DFT results

With PET-OMat-S (machine-learned potential), we obtain for hcp Rh a V/N of 14 Å³/atom. In experiments on Rh (Fm-3m), the volume is 13.75 Å³/atom (diffraction). With DFT (PBEsol), we obtain for WMo2GeSi5 [Cm] a V/N of 14 Å³/atom. Calculations on the (0001) surface of Li2AuP [P63/mmc] (7.8 Å film) with PET-OMat-S (machine-learned potential) yield a surface energy per unit area of 0.4 J m⁻². With MACE-MPA-0 (machine-learned potential), we obtain for CuIr (110) [P4/mmm] (15.0 Å thin film) a surface energy per unit area of 1.9 J m⁻². Calculations on VTa2C3 [Immm] with r2SCAN meta-GGA yield a lowest optical-branch frequency at the BZ center (negative for an imaginary mode) of 131.6 cm-1. Calculations on a (11-20) film of PtCo (around 8 Å thick, {110} surface in the parent cubic setting, substitutional Fe on the outermost Co sites) with DFT (PBE) yield a work function φ of 4.7 eV. Calculations on HfO2 (001) [Pbca] (15.1 Å thin film) with DFT (PBE) yield a VBM depth below vacuum of 7.2 eV. With HSE06@PBE, we obtain for SnSiO4 [Cmmm] a calculated bandgap of 4.1 eV. Calculations on AlLi5O4 [Pmmn] with r2SCAN meta-GGA yield a V/N of 9 Å³/atom. As measured, AlLi5O4 (Pmmn) has a volume of 9.35 Å³/atom (diffraction). Calculations on VTi2Zr2N5 (010) [Immm] (8.8 Å thin film) with DFT (PBE) (remark: not the ground state) yield a work function φ of 2.7 eV. Calculations on a neutral missing Ti atom (V(Ti)) in CdTi2 [I4/mmm] (27-atom cell, Ti-rich growth conditions) with r2SCAN meta-GGA yield an energy of formation of 2.8 eV. With AM05, we obtain for MgCd2SeTe2 [P3m1] a reciprocal of the direction-averaged inverse hole effective mass of 0.260 m_0.